r2SCAN+rVV10 run on Cs1 Gd1 Hg1 Se3 in Cmcm finished: formation energy = -1.45 eV/atom
BEEF-vdW run on Al1 Au2 Hf1 in Fm-3m finished: formation energy = -0.43 eV/atom
BLYP run on zinc-blende ZnSe in F-43m finished: calculated band gap = 0.86 eV; vs experiment: band gap = 2.58 eV (sphalerite, at Γ)
PBE0 run on Rh2 Si1 in Pnma finished: volume = 12.9 Å³/atom
r2SCAN+D4 run on Tl3CuNb2Se12 in P21/c finished: calculated least direct gap = 1.23 eV
BLYP run on Eu1 O4 V1 in I41/amd finished: spin moment of Eu = 6.03 μB
RPA run on siderite (FeCO3), on the r2SCAN+U structure finished: cohesive energy = 5.24 eV per atom
LDA run on In in I4/mmm finished: isotropic shear modulus = 7.62 GPa, isotropic Young's modulus = 21.8 GPa, isotropic Poisson's ratio = 0.428, elastic constant C11 = 69.6 GPa, elastic constant C12 = 34.5 GPa, elastic constant C13 = 47.1 GPa; vs experiment: shear modulus = 3.68 GPa (A6), Young's modulus = 10.6 GPa (body-centred tetragonal, 293 K), Poisson's ratio = 0.45 (298 K), C11 = 44.5 GPa (single crystal, 293 K), C12 = 39.7 GPa (bct, single crystal, 300 K), C13 = 40.5 GPa (single crystal, 293 K)
vdW-DF-cx run on B1 O2 Rb1 in R-3c finished: volume = 16.0 Å³/atom; vs experiment: volume = 16.12 Å³/atom (293 K, diffraction)
PBE0 run on monoclinic GaTe in C2/m, on the r2SCAN+rVV10 structure finished: calculated band gap = 2.30 eV; vs experiment: band gap = 1.66 eV (layered, 300 K)
PBE run on Bi2Fe4O9 in Pbam finished: volume = 14.0 Å³/atom; vs experiment: volume = 13.34 Å³/atom (diffraction)
PBE run on NaCl-type KI finished: volume = 46.3 Å³/atom; vs experiment: volume = 44.09 Å³/atom (diffraction)